HfSn<sub>3</sub>SSe<sub>7</sub> in P3m1, trigonal by rVV10 -> harmonic average of the effective mass of holes over crystal directions 0.558 m0, G<sub>VRH</sub> 18.52 GPa, Hill-averaged Young's modulus 47.17 GPa, second-order elastic constant C<sub>11</sub> 100.0 GPa, second-order elastic constant C<sub>12</sub> 27.41 GPa
Sc<sub>3</sub>AuO<sub>6</sub> in P-1, triclinic by MACE-MPA-0 (machine-learned potential) -> K<sub>0</sub> 136 GPa
NbO<sub>2</sub> in I4<sub>1</sub>/amd, tetragonal by mBEEF -> average volume per atom 11.7 Å³/atom; vs measured: NbO2 (I41/a): volume = 11.72 Å³/atom (diffraction)
Co2CuNi2Al5 in Amm2 by DFT-PBEsol -> formation energy from the elements -0.57 eV per atom
Hg3Bi2S2Cl8 in C2/m by r²SCAN+D3(BJ) -> shortest Hg–X distance (X in the first shell) 2.398 Å, longest center-to-vertex distance in the Hg coordination polyhedron 2.415 Å
β-SnS in Cmcm, +1% biaxial strain in the (010) plane by optB88-vdW -> harmonic average of the effective mass of holes over crystal directions 0.150 m0, ΔE vs. the undeformed cell 1.881 meV atom⁻¹, average in-plane stress (tensile positive) 1.154 GPa; vs measured: unstrained SnS (orthorhombic, Pnma): hole mass = 0.95 m_e (density-of-states)
HfTiNb<sub>2</sub>Si<sub>8</sub> in P2, monoclinic by DFT (LDA) -> density of states within about 0.4 eV of the Fermi energy 0.282 states/eV per atom
Ta<sub>4</sub>V<sub>6</sub>PbSi in P-3m1, trigonal by PET-OMat-S (machine-learned potential) -> K<sub>0</sub> 178 GPa
MnFe<sub>5</sub>Al<sub>6</sub> in P4/mmm, tetragonal by PBEsol+SOC -> magnetization M 0.44 μB/atom
GaAlSe<sub>2</sub> in I4/mcm, tetragonal by DFT-PBEsol -> formation energy from the elements -0.58 eV per atom
Sn2PbCdS4 in Cmmm by PET-OMat-S (machine-learned potential) -> formation energy from the elements -0.46 eV per atom
Mg<sub>8</sub>S<sub>5</sub>Se<sub>2</sub>Te in P3m1, trigonal by rMS-RPBEl -> calculated minimum direct band gap 1.860 eV
Fe<sub>3</sub>Zn in I4/mmm, tetragonal by vdW-DF-cx -> magnetization M 1.73 μB/atom
InGaZnO<sub>4</sub> in R3m, rhombohedral, +0.5% biaxial strain in the (10-10) plane by DFT-PBEsol -> average volume per atom 11.8 Å³/atom
Ta<sub>7</sub>Au<sub>6</sub> in R-3m, rhombohedral by EAM (force field) -> average volume per atom 18.6 Å³/atom
CrNiF6 in R-3 by DFT-PBEsol -> magnetization M 0.00 μB/atom
TiMnFePt in Pmmm, -2.4% uniaxial strain along [001] by AM05 -> magnetization M 1.09 μB/atom
Al<sub>3</sub>Sc<sub>2</sub>In<sub>2</sub>N<sub>7</sub> in I4/mmm, tetragonal, +1.5% biaxial strain in the (001) plane, other dimensions held by DFT-r2SCAN -> average nearest-neighbor distance ⟨d<sub>NN</sub>⟩ 2.054 Å, shortest N–X distance (X in the first shell) 1.905 Å, longest center-to-vertex distance in the N coordination polyhedron 2.429 Å
AuNi<sub>2</sub>Sn<sub>3</sub> in P6<sub>3</sub>/mmc, hexagonal by MS2 -> density of states within about 0.4 eV of the Fermi energy 0.429 states/eV per atom
Sn<sub>4</sub>GeTe<sub>5</sub> in I4, tetragonal, +3% biaxial strain in the (001) plane, other dimensions held by DFT-r2SCAN -> harmonic average of the effective mass of holes over crystal directions 0.153 m0, ΔE vs. the undeformed cell 19.29 meV atom⁻¹, average in-plane stress (tensile positive) 3.032 GPa
CoNi2Zn in P4/mmm by AM05 -> magnetization M 0.60 μB/atom
CuHg<sub>2</sub>AlSe<sub>4</sub> in Cm, monoclinic, +2% uniaxial strain along [001], other dimensions held by PET-MAD-S 1.6 (machine-learned potential) -> ΔE vs. the undeformed cell 1.350 meV atom⁻¹, σ<sub>uniaxial</sub> (tensile > 0) 0.249 GPa
BaSrGeS<sub>4</sub> in P2<sub>1</sub>/m, monoclinic, -2.4% uniaxial strain along [100] by DFT-HSE06 -> longest center-to-vertex distance in the S coordination polyhedron 2.204 Å, average transverse strain 0.669 %
Zr<sub>4</sub>S<sub>2</sub>Se<sub>5</sub>Te in P3m1, trigonal, -0.75% biaxial strain in the (0001) plane by MS-B86bl -> density of states within about 0.4 eV of the Fermi energy 0.197 states/eV per atom